First-principles data

ZrS2 (P21/c), (001) surface, 9.3 Å film by r2SCAN → ionization potential 5.57 eV [measured: ZrS2 (P-3m1): ionisation energy 6.9 eV (single crystal, (001) face, photoemission threshold)]
NaAgCo2O4 (C2/m), (010) surface, 7.2 Å film by PBE (remark: doubtful: the cell isn't fully relaxed) → ionization potential 3.72 eV
ZnSiO$_3$ (zinc metasilicate) (C2/m), (100) surface plane, film thickness 11.8 Å by PBEsol → ionization potential 6.42 eV
alpha-GeSe (Pnma), sheet, 2 layers by PW91 → ionization potential 4.57 eV [measured: GeSe (orthorhombic layered, Pnma): ionisation energy 5.48 eV (XPS)]
NaBiS2, (11-20) film, about 8 Å thick ({110} on the underlying cubic axes), with Sb for the outermost Bi by LAK → ionization potential 5.02 eV
hexagonal cadmium telluride, (10$\bar{1}$0) surface plane, film thickness 11.9 Å by PBEsol → ionization potential 5.28 eV [measured: CdTe (F-43m): ionisation energy 5.9 eV (photoemission threshold)]
ZnMgI$_4$ (P2/m), nanosheet, 1L by vdW-DF-C09 → ionization potential 6.24 eV
NbP (niobium phosphide) (I4$_1$md), (110) surface plane, film thickness 14.2 Å by LDA → ionization potential 4.20 eV
Zr$_4$N$_4$Cl$_3$Br, nanosheet by HSE03 (remark: doubtful) → ionization potential 7.13 eV
In$_2$PSb, (11$\bar{2}$0) thin film, thickness ≈ 9 Å, indexed as {110} in the underlying cubic cell, As substituted for the outermost Sb by PBE+D4 (remark: doubtful: the smearing may have much effect on the result) → ionization potential 5.01 eV
Zn2SSe (R3m), (11-20) surface, 3.9 Å film by PBE0@PBE → ionization potential 7.07 eV
GaIn$_3$P$_2$As$_2$ (Cm), (010) surface plane, film thickness 8.3 Å by PBE → ionization potential 5.15 eV
rutile-type silica, (100) surface plane, film thickness 18.9 Å by HSEsol → ionization potential 9.96 eV [measured: SiO2 (amorphous): ionisation energy 9.4 eV]
GeSb$_2$Te$_4$ (GST124) (R3m), nanosheet, 1L by rev-vdW-DF2 (remark: doubtful) → ionization potential 4.74 eV
Ca$_2$Sr$_3$O$_5$ (C2/m), (010) surface plane, film thickness 5.2 Å by LDA → ionization potential 3.39 eV
ZnSnSSe (R3m), nanosheet, 1L by MS2 (remark: doubtful) → ionization potential 5.76 eV
matlockite-type SrFBr (P4/nmm), (100) surface plane, film thickness 4.2 Å by PBE → ionization potential 7.29 eV
GaInSTe, nanosheet by rSCAN (remark: doubtful) → ionization potential 5.67 eV
MoSeTe (R3m), nanosheet, thickness of 3 layers by r2SCAN (remark: doubtful) → ionization potential 3.48 eV
AgInTe2 (R3m), (11-20) surface, 8.8 Å film by PBEsol → ionization potential 4.59 eV
Si2CGe (R3m), (11-20) surface, 3.5 Å film by PBE+D3(BJ) → ionization potential 4.89 eV
rhombohedral tungsten disulfide, nanosheet, thickness of 2 layers by rVV10 (remark: doubtful) → ionization potential 5.32 eV [measured: WS2 (R3m): ionisation energy 5.74 eV (film, 1 layer)]
GeSiO$_4$ (P2$_1$/c), (001) surface plane, film thickness 9.4 Å by LAK → ionization potential 7.61 eV
GaInNAs (R3m), (11$\bar{2}$0) surface plane, film thickness 3.7 Å by PBE+D3(BJ) → ionization potential 5.19 eV